According to PET-OMat-S (machine-learned potential), TiRu$_{6}$Al$_{5}$ (space group No. 65) has a volume of 14 Å³ per atom.
According to BEEF-vdW, Nb$_{5}$Sb (space group No. 65) has a volume of 19 Å³ per atom.
At the r²SCAN+D4 level, RbMg$_{4}$Sb$_{3}$ (space group No. 123) shows a volume of 31 Å³ per atom.
According to HSE06 hybrid DFT, Ca$_{3}$SiO (space group No. 74) (-1% uniaxial strain parallel to [010]) has a volume of 21 Å³ per atom. In experiments on unstrained Ca3SiO (Pnma), the volume is 20.98 Å³/atom (diffraction).
According to r2SCAN meta-GGA, Mn$_{4}$FePtPd$_{4}$ (space group No. 99) (remark: not the ground state) has a volume of 15 Å³ per atom.
At the rev-vdW-DF2 level, FeCl$_{2}$F$_{6}$ (space group No. 148) shows a volume of 15 Å³ per atom.
At the DFT (PBEsol) level, In$_{6}$N$_{3}$PAs$_{2}$ (space group No. 156) (17% unlike-species pairs, P3m1 ordering) shows a volume of 21 Å³ per atom.
At the DFT (PBEsol) level, TlRbSn2O3 (space group R-3m) shows a volume of 22 Å³ per atom.
According to rev-vdW-DF2, H$_{2}$Ca$_{2}$O$_{3}$ (space group No. 164) (+1.6% uniaxial strain parallel to [11$\bar{2}$0]) has a volume of 12 Å³ per atom.
According to SevenNet-l3i5 (machine-learned potential), Ta3MoCo2Cu2 (space group P4mm) has a volume of 14 Å³ per atom.
At the DFT-LDA level, WRhCoCu (space group No. 216) shows a volume of 12 Å³ per atom.
At the HSE06 hybrid DFT level, Ag$_{2}$InGaO$_{4}$ (space group No. 164) shows a volume of 13 Å³ per atom.
At the PET-MAD-S 1.6 (machine-learned potential) level, SnHg4Se2Te3 (space group R3m) shows a volume of 27 Å³ per atom.
At the r2SCAN meta-GGA level, Au$_{2}$InSn (space group No. 160) shows a volume of 23 Å³ per atom.
According to WC, AgBGeS4 (space group I-4) has a volume of 20 Å³ per atom.
According to DFT (PBEsol), Nb$_{4}$GaC$_{2}$P (space group No. 187) (at p = 3 GPa) has a volume of 14 Å³ per atom.
At the PET-OMat-S (machine-learned potential) level, UCu4Al8 (space group I4/mmm) shows a volume of 15 Å³ per atom.
At the SevenNet-l3i5 (machine-learned potential) level, RbAsBr4 (space group C2) shows a volume of 42 Å³ per atom.
At the DFT-LDA level, TaTiSi (space group No. 129) shows a volume of 16 Å³ per atom.
According to PET-OMAD-S (machine-learned potential), Ca$_{3}$Cd$_{2}$AsP$_{3}$ (space group No. 8) has a volume of 22 Å³ per atom.
At the MACE-MPA-0 (machine-learned potential) level, ordered Sn$_{0.75}$Ge$_{0.25}$Te (space group No. 13) shows a volume of 31 Å³ per atom.
At the r²SCAN+D3(BJ) level, AsO2 (space group Im-3m) shows a volume of 11 Å³ per atom. Experiment gives AsO2 (Pnma) a volume of 13.63 Å³/atom (diffraction).
At the r2SCAN meta-GGA level, CuAg$_{5}$Sn$_{2}$ (space group No. 6) (-1% uniaxial strain parallel to [001]) shows a volume of 18 Å³ per atom.
At the r2SCAN meta-GGA level, RaIrPtO$_{6}$ (space group No. 162) shows a volume of 16 Å³ per atom.
At the DFT (PBEsol) level, TiMn$_{2}$Al (space group No. 123) shows a volume of 13 Å³ per atom.
According to DFT (PBEsol), Y$_{2}$MnPt$_{3}$Si$_{4}$ (space group No. 115) has a volume of 16 Å³ per atom.
According to r2SCAN meta-GGA, Th$_{4}$N$_{2}$Bi$_{2}$SO (space group No. 21) (under biaxial strain of +1.5% in the (100) plane) has a volume of 24 Å³ per atom.
At the HSE06 hybrid DFT level, AlAsSSe$_{3}$ (space group No. 1) shows a volume of 28 Å³ per atom.
According to DFT (PBEsol), Ag12CuAu (space group Cmmm) has a volume of 16 Å³ per atom.
At the DFT (PBEsol) level, PtCo5Al6 (space group Cmmm) shows a volume of 12 Å³ per atom.
At the r2SCAN meta-GGA level, Zr$_{5}$IrIn$_{4}$ (space group No. 123) shows a volume of 21 Å³ per atom.
According to EAM (force field), FePt$_{6}$Ag (space group No. 123) has a volume of 14 Å³ per atom.